Computed values

With r²SCAN+D4, we obtain for TiOBr (Pmmn, #59) a cell parameter a of 3.493 Å, a unit-cell edge length b of 3.766 Å and a c-axis lattice parameter of 8.610 Å. Measurements on it find a = 3.485 Å (short in-plane axis, on the paper's own axes).
With revPBE, we obtain for MnB$_{4}$ (P2$_{1}$/c, #14) a compression modulus of 266 GPa. In the lab, it shows a bulk modulus of 254 GPa (monoclinic, Peierls-distorted, synchrotron powder X-ray diffraction in diamond anvil cell).
With revPBE, Reuss's bound, as under hydrostatic pressure, we obtain for rhombohedral Sb (R-3m, #166) a compression modulus of 24 GPa. In the lab, it shows a bulk modulus of 40.4 GPa (piston-cylinder compression).
Calculations on InNaTe$_{2}$ (I4/mcm, #140) with SCAN yield a cell volume per atom of 31.3 Å³/atom. Experimentally, it has a volume of 31.53 Å³/atom (diffraction).
Calculations on cubic BaTiO3 (Pm-3m) with HSE yield a cell parameter a of 3.976 Å. Experiment gives it a = 4.009 Å (cubic, cubic phase, stable above 130 C).
Calculations on tarapacaite (CrK$_{2}$O$_{4}$) with BLYP (remark: it relaxed far from the starting structure; the highest of several in any direction) yield a long-wavelength LO phonon frequency ω$_{LO}$ of 933 cm^-1.
With optB88-vdW, we obtain for AgAsSe$_{2}$ (R-3m, #166) a cell parameter a of 3.933 Å and a c-axis lattice parameter of 19.623 Å. As measured, it has a = 3.915, c = 20.376 Å (diffraction).
With GGA-PBEsol, we obtain for CdCl2-type NiCl$_{2}$ a cell parameter a of 3.418 Å and a c-axis lattice parameter of 18.018 Å. In experiments on it, a = 3.483, c = 17.4 Å (diffraction).
Calculations on cubic SnMg$_{2}$ with BLYP yield a second-order elastic constant C$_{33}$ of 66.7 GPa, a second-order elastic constant C$_{44}$ of 30.1 GPa and a second-order elastic constant C$_{66}$ of 30.1 GPa. Experiment gives SnMg2 (Fm-3m) a C44 of 36.6 GPa.
With HSE, we obtain for Tl$_{2}$Cd$_{2}$S$_{3}$O$_{12}$ (P2$_{1}$3, #198) a calculated bandgap of 6.03 eV.
With r²SCANh, we obtain for hexagonal TiB$_{2}$ a cell parameter a of 3.018 Å and a c-axis lattice parameter of 3.214 Å. As measured, it has a = 3.032, c = 3.222 Å (hexagonal).
With CAM-B3LYP, we obtain for RbPSe$_{6}$ (Pca2$_{1}$, #29) (r2SCAN+rVV10 optimized structure) a calculated direct gap E$_{g}$^dir of 5.33 eV.
Calculations on Cs$_{2}$CO$_{3}$ (P2$_{1}$/c, #14) with B3LYP (remark: it relaxed far from the starting structure) yield a heat of formation of -1.83 eV per atom. Experimentally, Cs2CO3 (P21/c) has a formation enthalpy of -274.2 kcal/mol (298 K).
With optB88-vdW, we obtain for Cs$_{2}$Sb (Pnma, #62) a calculated direct gap E$_{g}$^dir of 0.42 eV.
Calculations on B$_{4}$C (Cm, #8) with r²SCANh yield a θ$_{D}$ of 1564 K. Measurements on B4C (rhombohedral, R-3m) find a Debye temperature of 1300 K.
With HSE06+D3, we obtain for HgF (I4/mmm, #139) a heat of formation of -1.24 eV per atom. In the lab, it shows a formation enthalpy of -485.34 kJ/mol for Hg2F2 (298 K).
With r²SCAN-L, we obtain for cadmoselite (CdSe) a cell parameter a of 4.356 Å and a c-axis lattice parameter of 7.099 Å. As measured, it has a = 4.298, c = 7.015 Å.
With r²SCAN, we obtain for K2Si2O5 (Cc) a heat of formation of -2.73 eV per atom. Experimentally, it has a formation enthalpy of -2508.7 kJ/mol (monoclinic, 298 K).
Calculations on K$_{3}$B$_{6}$O$_{10}$Br (R3m, #160) with LAK yield a heat of formation of -2.52 eV per atom.
Calculations on KB3O5 (P21/c) with optB88-vdW yield a cell volume per atom of 12.0 Å³/atom.
Calculations on SrGeO3 (Pm-3m) with r²SCAN+D4 yield a heat of formation of -2.49 eV per atom.
With optB86b-vdW, we obtain for Mo$_{2}$N (I4$_{1}$/amd, #141) a cell volume per atom of 11.9 Å³/atom. In the lab, it shows a volume of 11.76 Å³/atom (diffraction).
With r²SCANh, we obtain for In$_{2}$La$_{2}$BaSe$_{7}$ (Pbam, #55) a cell parameter a of 12.212 Å, a unit-cell edge length b of 13.055 Å and a c-axis lattice parameter of 4.217 Å.
With B3LYP, we obtain for FeI2 (P-3m1) (remark: it relaxed far from the starting structure; in its own antiferromagnetic order) a net magnetic moment μ of 0.00 μB per atom.